Crystal & Space group & Case & Method & Remark & Result & observed \\
\hline
wurtzite-derived ZnSiN2 & - & biaxial ε_∥ = -1%, (001) plane & r2SCAN+D3(BJ) & - & strain energy per atom 3.170 meV per atom; ⟨σ_∥⟩ (tension positive) -5.071 GPa & - \\
tetragonal LaIrGa3 & I4mm & - & SevenNet-0 (machine-learned potential) & - & E_f -0.70 eV atom⁻¹ & - \\
hexagonal close-packed Ru & - & +1.5% uniaxial deformation along [0001] & HSE06 & - & near-Fermi-level density of states (DOS, window half-width ≈ 0.2 eV) 0.636 states/eV per atom; Fermi velocity averaged over the Fermi surface 8.166 10⁵ m/s; uniaxial tensile stress (negative in compression) 9.659 GPa & - \\
In5GaAs3Sb3 & P3m1 & - & r2SCAN & - & E_f -0.27 eV atom⁻¹ & - \\
orthorhombic Au5ZnAl2 & Cmmm & - & HISS & - & near-Fermi-level density of states (DOS, window half-width ≈ 0.2 eV) 0.153 states/eV per atom & - \\
VFeSb & F-43m & +1.5% uniaxial strain along [001] & WC & - & cell volume per atom 15.8 Å3/atom & - \\
trigonal In3NAs2 & P3m1 & [0001] axis strained by +3%, remaining dimensions unchanged & PBEsol & doubtful & phonon contribution to the basal-plane electrical resistivity at 300 K 67.64 μΩ cm; phonon contribution to the c-axis resistivity at 300 K 162.7 μΩ cm; electron-phonon interaction constant lambda 0.167; 300 K electron mean free path 11.05 nm & - \\
orthorhombic BaSi & Cmcm & - & MS-B86bl & - & cell volume per atom 31.9 Å3/atom & volume = 30.97 Å³/atom (diffraction) \\